DFT results

- Sn₅Se₄ (tin selenide) in No. 14, (010) facet, 8.5 Å thick film: DFT-LDA electron work function 4.56 eV
- LaPd₄Ge₂ (lanthanum palladium germanide) in No. 136, aluminum on the germanium site (Al_Ge), on 1 of 8 sublattice sites: HSE06 hybrid DFT DOS within ~0.4 eV of EF 0.421 states/eV per atom
- HfSnS₃Se in No. 44: PET-OMAD-S (machine-learned potential) lowest zone-center optical phonon frequency (negative if imaginary) 41.51 1/cm
- UPtGe (uranium platinum germanide) in No. 44: DFT (PBEsol) DOS within ~0.2 eV of EF 1.977 states/eV per atom, spin polarisation near the Fermi level 66.13 %, maximum spin magnetic moment on a single atom 1.682 μB
- orthorhombic CaHfO₃ in No. 62, neutral hafnium vacancy (V_Hf), calculated in a cell of 40 atoms: r2SCAN meta-GGA average outward breathing displacement of the defect's nearest neighbours 0.133 angstrom, largest displacement of a host atom 0.306 angstrom
- Pt₂AgB (platinum silver boride) in No. 11, (100) facet, 11.2 Å thick film: DFT (PBEsol) electron work function 5.17 eV
- In4S3Se3 in Pm, sheet, 1 layer: r²SCAN+D3(BJ)-ATM+SOC (remark: doubtful) EA 4.40 eV
- Mg-Pt-Au compound Mg₇Pt₂Au₂ in No. 44: DFT (PBEsol) formation enthalpy -0.59 eV per atom
- BaLaS₂F in No. 129: PBEsol+D3(BJ) formation enthalpy -2.87 eV per atom
- BaTiSe₃ (barium titanium selenide) in No. 156, (112̄0) facet, 6.8 Å thick film: HSE06 hybrid DFT computed minimum direct band gap 2.072 eV; vs observed: bulk BaTiSe3 (P31c): band gap = 0.2 eV (lowest absorption edge in polarised infrared transmission)
- Hf₃Te₂ (hafnium telluride) in No. 139, aluminum on the hafnium site (Al_Hf) (10-fold site), 16.7% Al doping: TASK DOS within ~0.4 eV of EF 0.442 states/eV per atom
- Sc₃P₂Bi in No. 194, neutral scandium vacancy (V_Sc) (3-fold site), calculated in a cell of 36 atoms: r2SCAN meta-GGA DOS within ~0.4 eV of EF 0.321 states/eV per atom